BaCaSeS in P1 | GGA-PBEsol | hole mass (harmonic mean over directions) 0.478 m_e | shear modulus (Hill average) 28.46 GPa | Young's modulus (Hill average) 71.41 GPa | highest zone-centre vibration of the computed cell 221.1 cm⁻¹ | energy of mixing from BaCaS2 and BaCaSe2 in the R-3m structure 6.854 meV/atom | Poisson's ratio (Hill average) 0.254
GaAlB2As2P2 in Pm | HSE | highest zone-centre vibration of the computed cell 700.5 cm⁻¹ | energy of mixing from GaAlB2P4 and GaAlB2As4 in the Pm structure 11.80 meV/atom
MgLa2HfO6 in R-3 | r²SCAN | energy of formation -3.62 eV per atom
PtTeBr2 in P2_1/m | rVV10 | mean electron mass 0.41 electron masses
Sc3AsS2 in Immm | r²SCAN (remark: without LO-TO splitting) | top optical phonon 302 cm⁻¹
YSI in Pmmn | r2SCAN+D3(BJ) | volume 34.2 Å³ per atom
TaPd2Pt in P4/mmm, fixed VPd2Pt cell | r2SCAN+SOC | density of states within about 0.2 eV of the Fermi level 1.157 states/eV per atom
BeZn3Se4 in Pm | evGW@r2SCAN | calculated smallest direct gap 3.568 eV
MgCd3S2Se2 in R3m, 4.5 GPa | PET-OMat-S (machine-learned potential) | volume 25.2 Å³ per atom
In2GaN3 in P-3m1, biaxial ε∥ = -1%, (0001) plane | GGA-PBEsol | strain normal to the (0001) plane 0.504 %
ZB indium phosphide, biaxial ε∥ = -0.75%, (110) plane | GGA-PBEsol (remark: without LO-TO splitting) | top optical phonon 300 cm⁻¹ [lab value: unstrained InP (zincblende, F-43m): highest zone-centre phonon 308.2 cm⁻¹ (4.2 K, quoted from earlier work)]
RhCu2In in P4/mmm | DFT-LDA | volume 13.6 Å³ per atom